Simulation summary

formula & space group & case & theory & result & expt. \\
\hline
Cd4HgTe5 & R3m & - & HSE06 & calculated direct gap E$_{g}$,dir 1.010 eV & Cd4HgTe5 (alloy, F-43m): band gap = 1.05 eV (300 K, optical transmission) \\
spinel ZnGa2O4 & Fd-3m & - & HSE06 & calculated direct gap E$_{g}$,dir 4.590 eV & - \\
Rb4Se3S & P3m1 & - & PBEsol & lowest Γ-point phonon frequency excluding acoustic modes (imaginary reported as negative) 37.64 cm-1 & - \\
orthorhombic NiGe & Pnma & -2% biaxial strain in the (001) plane & WC & volume per atom 13.0 Å³/atom & unstrained NiGe (Pnma): volume = 13.40 Å³/atom (diffraction) \\